DFT results

rev-vdW-DF2 predicts that Sb2Se2Te [R3m] has an average volume per atom of 29 Å^3/atom. In the lab, it shows a volume of 28.79 Å³/atom (diffraction).
r²SCAN+D3(BJ) predicts that MoVS₂Se₂ [P3m1] (under 4 GPa pressure) has a lowest ω_opt(Γ) (< 0 if imaginary) of 40.13 cm-1.
hybrid DFT (HSE06) predicts that K₂NbF₄ [I4/mmm] (remark: doubtful: it relaxed to a cell whose proportions differ from the given one's by over 8%) has an average DOS within approximately ±0.2 eV of the Fermi level of 0.660 states/eV per atom.
DFT (r2SCAN) predicts that Ta₂Ni [I4/mmm] has a lowest ω_opt(Γ) (< 0 if imaginary) of 102.3 cm-1.
SevenNet-0 (machine-learned potential) gives Mn2Ge [P63/mmc] (-1% biaxial strain in the (0001) plane) a strain energy E_s of 1.980 meV/atom and a mean in-plane stress (negative in compression) of -2.516 GPa.
SCAN predicts that Pd3Si2 [P-3m1] has a formation energy per atom of -0.5 eV atom⁻¹.
SevenNet-l3i5 (machine-learned potential) gives Mg₃Nb₂ [R-3m] a formation energy per atom of 0.2 eV atom⁻¹.
M11-L predicts that Ra2ZnWO6 [Fm-3m] has a calculated smallest direct gap of 3.593 eV.
DFT (r2SCAN) gives ordered Sc₀.₅In₀.₂₅Ga₀.₂₅N [C2/m] a formation energy per atom of -1.1 eV atom⁻¹.
PET-MAD-S 1.6 (machine-learned potential) gives PbGeSTe [Cm] a lowest ω_opt(Γ) (< 0 if imaginary) of 24.39 cm-1.
DFT (r2SCAN) gives wurtz-kesterite copper zinc silicon sulfide (+0.75% (001) biaxial strain) a lowest ω_opt(Γ) (< 0 if imaginary) of 70.62 cm-1, an average high-frequency dielectric constant of 6.737 and a long-wavelength refractive index n_∞ averaged over polarisation directions of 2.596.
hybrid DFT (HSE06) gives Ag3BiTe4 [I4/mmm] an average DOS within approximately ±0.2 eV of the Fermi level of 0.491 states/eV per atom.
DFT (PBEsol) gives SrNbNO2 [I4cm] (-1% uniaxial strain along [110]) an average volume per atom of 13 Å^3/atom.
DFT (PBEsol) gives Ba₃HfSnPbO₉ [P3m1] a formation energy per atom of -2.5 eV atom⁻¹.
hybrid DFT (HSE06) gives NbIr₂ [I4₁/amd] an average DOS within approximately ±0.4 eV of the Fermi level of 0.960 states/eV per atom.
DFT (r2SCAN) predicts that RbLaSnBr6 [P312] (+2% biaxial strain in the (11-20) plane, other dimensions held) (remark: without LO-TO splitting) has a highest phonon wavenumber at q = 0 (without LO–TO splitting) of 160 cm-1.
vdW-DF-cx gives ZrTaAu8 [Cmmm] an average DOS within approximately ±0.2 eV of the Fermi level of 0.517 states/eV per atom.
PET-MAD-S 1.6 (machine-learned potential) predicts that V₄C₃ [C2/m] has a bulk modulus of 225 GPa.
GAM gives Nb3Mo5 [Cmmm] a calculated band gap E_g of 0.0 eV.
HSE03 gives BaPt₂Li₄ [I4/mmm] (remark: without LO-TO splitting) a highest phonon wavenumber at q = 0 (without LO–TO splitting) of 424 cm-1.
r²SCAN+D3(BJ) predicts that SiBiS₃ [P-31m] (remark: without LO-TO splitting) has a highest phonon wavenumber at q = 0 (without LO–TO splitting) of 587 cm-1.
LAK predicts that MoCu₂Al [P4/mmm] has an average DOS within approximately ±0.2 eV of the Fermi level of 0.472 states/eV per atom and an average Fermi velocity of 3.785 10⁵ m/s.
DFT (r2SCAN) gives atokite (Pd₃Sn) (-1.5% (111) biaxial strain) an average volume per atom of 16 Å^3/atom. In experiments on unstrained Pd3Sn (Pm-3m), the volume is 15.71 Å³/atom (diffraction).
DFT (r2SCAN) predicts that Ti2Ni [I4/mmm] (+1.2% biaxial strain in the (001) plane) has a unit-cell parameter a of 3.028 angstrom, a c of 9.544 angstrom, a volumetric mass density of 5.862 g/cm^3, an average nearest-neighbor distance ⟨d_NN⟩ of 2.615 angstrom, a minimum first-shell distance around Ti of 2.615 angstrom and a largest Ti–ligand distance in the first coordination shell of 3.271 angstrom.
PET-OMAD-S (machine-learned potential) gives Mg₂YZn₄ [I4/mmm] an average volume per atom of 18 Å^3/atom.
DFT (r2SCAN) predicts that TaPt₂Ni [I-4m2] has a room-temperature resistivity of 12 μΩ cm.
hybrid DFT (HSE06) gives Al₇N₂P₄As [R3m] an average volume per atom of 18 Å^3/atom.
DFT (r2SCAN) predicts that ordered Cd₂Sn₀.₅Ge₀.₅O₄ [C2/m] (+0.5% (010) biaxial strain) has a calculated band gap E_g of 0.8 eV.
MACE-MPA-0 (machine-learned potential) predicts that ordered Hf₁.₅Zr₀.₅CN [Pmm2] has an average volume per atom of 12 Å^3/atom.
WC gives WRu2Zn [Fm-3m] (at 2.5 GPa) an average DOS within approximately ±0.2 eV of the Fermi level of 0.155 states/eV per atom and an average Fermi velocity of 5.188 10⁵ m/s.
rVV10 gives LiRhF₄ [Cmmm] (remark: without LO-TO splitting) a highest phonon wavenumber at q = 0 (without LO–TO splitting) of 542 cm-1.
r²SCAN+rVV10 gives CoRh3O8 [R-3m] an average volume per atom of 11 Å^3/atom.